First-principles data

Task: estimate the DFT (PBE) result for Ag3 O4 [Fm-3m, cubic].
Answer: bulk elastic modulus 84 GPa

Q: What does DFT (PBE) give for Mg1 Tm1 Zn1 [P-62m, hexagonal]?
A: The bulk elastic modulus is 57 GPa.

Task: estimate the r2SCAN meta-GGA result for ordered RbTa0.5Nb0.5O3 [Pmm2, orthorhombic].
Answer: bulk elastic modulus 64 GPa

Q: What does r2SCAN meta-GGA give for NiRhZnGa [I-4m2]?
A: The bulk elastic modulus is 189 GPa.

Q: What does r2SCAN meta-GGA give for ordered Cs0.5Na0.5H [Cmcm, orthorhombic]?
A: The bulk elastic modulus is 13 GPa.

Task: estimate the r2SCAN meta-GGA result for La2 Rh3 Si1 [R-3m, rhombohedral] (non-spin-polarized).
Answer: bulk elastic modulus 134 GPa

Task: estimate the r2SCAN+rVV10 result for TlCuO2 [Cmcm].
Answer: bulk elastic modulus 43 GPa

Task: estimate the r2SCAN meta-GGA result for Al4 Ni1 Si2 Sr1 [P4/mmm, tetragonal].
Answer: bulk elastic modulus 91 GPa

Task: estimate the r2SCAN meta-GGA result for zircon-type ScVO4.
Answer: bulk elastic modulus 165 GPa
Experiment gives it a bulk modulus of 178 GPa (zircon, 300 K, high-pressure powder XRD).

Task: estimate the r2SCAN meta-GGA result for Re7 Si6 Zr4 [Im-3m, cubic] (non-spin-polarized).
Answer: bulk elastic modulus 228 GPa

Q: What does r2SCAN meta-GGA give for CeCoIn5 [P4/mmm]?
A: The bulk elastic modulus is 66 GPa.
In experiments on CeCoIn5 (P4/mmm), the bulk modulus is 72.8 GPa.

Task: estimate the r2SCAN meta-GGA result for BaAlBO4 [P63].
Answer: bulk elastic modulus 119 GPa

Task: estimate the r2SCAN meta-GGA result for Cs1 Cu3 O2 [P-3m1, trigonal].
Answer: bulk elastic modulus 21 GPa

Q: What does r2SCAN+rVV10 give for Rb1 Te1 [P-62m, hexagonal]?
A: The bulk elastic modulus is 14 GPa.

Task: estimate the r2SCAN meta-GGA result for W3MoO8 [P3m1].
Answer: bulk elastic modulus 218 GPa

Task: estimate the r2SCAN meta-GGA result for NaLaHf2S6 [C2/m].
Answer: bulk elastic modulus 28 GPa

Q: What does r2SCAN meta-GGA give for Mo2 O8 Zr1 [P-3m1, trigonal]?
A: The bulk elastic modulus is 29 GPa.
Measurements on Mo2 O8 Zr1 (ε) find a bulk modulus of 74 GPa.

Task: estimate the r2SCAN+rVV10 result for As3 Ba2 Cu3 K1 [P-62m, hexagonal].
Answer: bulk elastic modulus 56 GPa

Q: What does r2SCAN+U give for FeNbO4 [C2/m]?
A: The bulk elastic modulus is 194 GPa.

Task: estimate the DFT (PBE) result for antifluorite Be2B.
Answer: bulk elastic modulus 147 GPa
In experiments on it, the bulk modulus is 126 GPa (ceramic, ultrasonic velocity).

Task: estimate the r2SCAN+rVV10 result for HgAuBr3 [Cc].
Answer: bulk elastic modulus 17 GPa

Task: estimate the r2SCAN meta-GGA result for V2Ni3Si [P63/mmc] (no spin).
Answer: bulk elastic modulus 235 GPa

Q: What does r2SCAN meta-GGA give for EuIr2Si2 [I4/mmm]?
A: The bulk elastic modulus is 144 GPa.

Q: What does r2SCAN meta-GGA give for Au3 Mg4 Sc1 [Pbam, orthorhombic]?
A: The bulk elastic modulus is 76 GPa.